Compound, Symmetry, Case, experiment, Theory, Remark, Result
Mo₄Se₃S₅, Cm, -3.6% biaxial strain in the (100) plane, -, HSE06@PBE, -, calculated smallest direct gap 1.595 eV
GaAl₄Sb₅, Imm2, -, -, DFT (LDA), -, average volume per atom 28.6 Å^3/atom
alpha-CsSnI3, Pm-3m, -, -, DFT-r2SCAN, -, electron band mass 0.10 m0
HfSi5C6, Pm, -, -, DFT-PBE, doubtful, direction-averaged hole mass mh (harmonic mean) 1.012 m0
HgCd₂S₂Se, P3m1, -, -, PBE+D3(BJ), -, calculated smallest direct gap 0.176 eV
HfZr₂Ge₂O₁₀, R3̄m, -, -, DFT-PBE, -, calculated bandgap energy 1.71 eV
CsVBr₃, P6₃/mmc, -, "a = 7.57, c = 6.32 Å (diffraction)", DFT-PBEsol, -, lattice parameter along the a axis 7.460 Å; unit-cell parameter c 6.396 Å; theoretical density 4.563 g/cm³; mean distance to the closest neighbouring atom 2.831 Å; minimum distance from V to its nearest neighbors 2.606 Å; maximum first-shell V–neighbour separation r_max 2.606 Å
GaSc3O6, Cm, -, -, DFT-PBEsol, -, average volume per atom 11.5 Å^3/atom
BaCaMn₂Bi₄, P4mm, -, -, DFT-PBEsol, not the ground state; doubtful, average DOS within approximately ±0.2 eV of the Fermi level 0.669 states/eV per atom
wurtzite MgO, P63mc, -0.8% uniaxial strain along [1-100], -, DFT-PBEsol, -, lowest Γ-point phonon frequency excluding acoustic modes (imaginary reported as negative) 187.2 cm-1
Ti₂Se₃S, -, "2D slab, +1.5% biaxial strain in its plane", -, PW91, -, calculated bandgap energy 0.62 eV
SrCaO₂, P6̄m2, +2% uniaxial strain along [1-100], -, DFT-PBE, -, direction-averaged hole mass mh (harmonic mean) 0.815 m0
NaAlO₂ (sodium aluminate), Fd3̄m, -, -, HSE06@PBE, -, calculated smallest direct gap 2.891 eV
Si₃Ge₂C₃, Cmm2, +0.75% biaxial strain in the (001) plane, -, PET-MAD-S 1.6 (machine-learned potential), -, average volume per atom 13.5 Å^3/atom
Ni, Fm-3m, -, "longitudinal speed of sound = 5700 m/s (293 K), transverse speed of sound = 2.99 km/s (polycrystal, unmagnetized), Debye temperature = 375 K (coarse-grained)", MACE-MPA-0 (machine-learned potential), -, longitudinal acoustic velocity (polycrystalline average) 6.195 km s⁻¹; transverse wave speed cT in a polycrystalline solid 3.261 km s⁻¹; elastic Debye temperature θD 489.3 K
Zr₂Ni₂GeSi₃, Pm, -, -, DFT-PBEsol, -, theoretical density 6.314 g/cm³; mean distance to the closest neighbouring atom 2.443 Å; lattice parameter along the a axis 6.019 Å; unit cell dimension b 2.934 Å; unit-cell parameter c 6.801 Å; angle between the a and c axes of the conventional cell 90.31 °
MgZnSc₄O₈, F4̄3m, -, -, SevenNet-l3i5 (machine-learned potential), -, average volume per atom 12.2 Å^3/atom
Sr₂TaSnO₆, P4/mmm, -, -, MACE-MPA-0 (machine-learned potential), -, average volume per atom 13.9 Å^3/atom
Cs3RbLi2In2I12, R3m, -, -, PET-MAD-S 1.6 (machine-learned potential), -, elastic constant C44 3.50 GPa; ν (Hill average) 0.291; longitudinal acoustic velocity (polycrystalline average) 2.188 km s⁻¹; transverse wave speed cT in a polycrystalline solid 1.188 km s⁻¹; elastic Debye temperature θD 114.3 K
Co₃Cu₃Cd₂N₂, P4̄m2, +1.6% biaxial strain in the (001) plane, -, DFT-r2SCAN, doubtful, total energy per atom referenced to zero strain 5.211 meV atom⁻¹; mean biaxial stress (tension positive) 4.388 GPa
Mg2CuO2Cl2, I4/mmm, -, -, DFT (LDA), doubtful: it relaxed to a cell whose proportions differ from the given one's by over 8%, formation energy from the elements -1.75 eV per atom
MgNi₂Ta₂O₈, C2/c, -, -, PBE+U, -, largest single-site spin moment (m_max) 1.770 μB
Co₂Ni₂GeSi₃, Pm, -, -, DFT-PBE, -, lattice parameter along the a axis 5.271 Å; unit cell dimension b 3.217 Å; unit-cell parameter c 5.851 Å; theoretical density 6.565 g/cm³; mean distance to the closest neighbouring atom 2.296 Å; angle between the a and c axes of the conventional cell 90.07 °
Zr₂Rh₄AlPb, R3̄m, -, -, DFT (LDA), -, average DOS within approximately ±0.2 eV of the Fermi level 0.617 states/eV per atom
rhombohedral tungsten disulfide, -, -, "WS2 (C7, P63/mmc): formation enthalpy = -0.8962 eV/atom (298.15 K)", DFT-r2SCAN, doubtful: it includes the strain energy of another functional's geometry, formation energy from the elements -0.94 eV per atom
Co₅Ni, P2/m, -0.75% biaxial strain in the (001) plane, -, DFT-PBEsol, -, maximum first-shell Co–neighbour separation r_max 2.461 Å; out-of-plane strain ε⊥ for the (001) orientation 0.409 %
NbWS2Te2, P-6m2, -3.6% biaxial strain in the (0001) plane, -, DFT (LDA), -, calculated bandgap energy 0.00 eV
Hf2ZrTiO8, Cm, "-3% biaxial strain in the (010) plane, other dimensions held", -, DFT-PBEsol, -, direction-averaged hole mass mh (harmonic mean) 2.413 m0; total energy per atom referenced to zero strain 36.46 meV atom⁻¹; mean biaxial stress (tension positive) -15.26 GPa
Ga₄PAsSb₂, P1, P1 order with 58% unlike pairs, -, DFT-PBE, -, average volume per atom 25.9 Å^3/atom
Si₅C₄Sn, R3m, at 20 GPa, -, DFT-PBEsol, -, calculated bandgap energy 0.00 eV
LiInO₂ (lithium indium oxide), P4/mmm, started as P4mm, -, DFT-r2SCAN, -, formation energy from the elements -1.59 eV per atom
Zn5Se2Te3, I-4m2, -, -, PET-OMAD-S+D3(BJ) (machine-learned potential), -, arithmetic mean of the Voigt and Reuss shear moduli 24.71 GPa; isotropic Young's modulus in the Voigt–Reuss–Hill (VRH) scheme 64.98 GPa; elastic constant C11 100.5 GPa; elastic constant C12 28.29 GPa; elastic constant C13 47.52 GPa; elastic constant C33 78.08 GPa